crystal & space group & expt. & functional & remark & result \\
\hline
TaLiOF$_{4}$ & P4/n, #85 & - & r2SCAN+rVV10 & - & energy of formation -3.40 eV/atom \\
La2HgSb4 & P-4m2 & - & DFT-r2SCAN & - & energy of formation -0.89 eV/atom \\
FeVO4 & I4/mmm & FeVO4 (Cmcm): volume = 11.86 Å³/atom (diffraction) & r2SCAN+U & - & volume 11.5 Å³/atom \\
α-ThSi2-type lanthanum disilicide & - & - & linear response in PBEsol & - & electron-phonon coupling λ 0.55 \\
TlNi2S2 & I4/mmm & - & r2SCAN+rVV10 & - & net moment 0.00 μB/atom \\
LiBO & Imma, #74 & - & DFT-PBE & - & bulk modulus 147 GPa \\
CsNaBiF7 & R3m & - & HSEsol & - & energy of formation -2.32 eV/atom \\
GdLa$_{2}$As$_{2}$ & R-3m, #166 & - & DFT-r2SCAN & - & density 6.11 g/cm³; energy above competing phases 93 meV/atom; cohesive energy 4.90 eV/atom; states at Fermi level 0.44 per eV per atom \\
SnBaAg$_{2}$S$_{4}$ & I222, #23 & density = 4.994 g/cm³ (orthorhombic, directly measured density) & DFT-PBE & - & density 4.76 g/cm³; energy above competing phases -43 meV/atom; cohesive energy 3.58 eV/atom \\
AuAg$_{4}$SbTe$_{4}$ & Cmc2$_{1}$, #36 & - & r2SCAN+rVV10 & - & density 7.81 g/cm³; energy above competing phases 53 meV/atom; cohesive energy 2.97 eV/atom \\
Mn$_{4}$NaO$_{8}$ & C2/m, #12 & - & DFT-r2SCAN & the magnetic order is undecided & largest atomic moment 3.15 μB; magnetisation 0.07 T; size of the spin polarisation at Fermi level 45 %; lead of parallel spins over the best other order -42 meV per magnetic atom \\
TaNiB & P-62m & - & DFT-PBE & - & volume 11.1 Å³/atom \\
Fe$_{3}$La$_{4}$O$_{12}$ & C2, #5 & - & r2SCAN+U & - & density 5.79 g/cm³ \\
PaLaSe$_{4}$ & P2/m, #10 & - & r2SCAN+rVV10 & - & theoretical band gap 1.50 eV \\
Ga$_{3}$Pd$_{2}$NiLu$_{3}$ & P-62m, #189 & - & DFT-r2SCAN & - & energy of formation -0.83 eV/atom \\
Hg$_{2}$IBr & I4mm, #107 & - & r2SCAN+rVV10 & - & net moment 0.00 μB/atom \\